{"compound": "SnSiO4", "space_group": "Cmmm", "system": "uniaxial strain ε = -0.8% along [100]", "method": "PBE+D3", "volume [Å³ per atom]": 10.2}
{"compound": "GeZrO4", "space_group": "P-4m2", "method": "PBE+U", "volume [Å³ per atom]": 11.0, "experimental value": "GeZrO4 (I41/a): volume = 10.41 Å³/atom (diffraction)"}
{"compound": "Ru6LuYC4", "space_group": "P6/mmm", "system": "under biaxial strain of +2.25% in the (0001) plane", "method": "PBEsol", "volume [Å³ per atom]": 12.5}
{"compound": "Si2CGe", "space_group": "R3m", "method": "LDA", "volume [Å³ per atom]": 14.7}